At the TASK level, silver(II) fluoride (P21/c) (-0.5% isotropic strain within the (001) plane) shows a calculated electronic band gap of 0.00 eV. Measurements on unstrained AgF2 (alpha-AgF2, Pbca) find a band gap of 2.2 eV (ceramic, spectroscopic ellipsometry).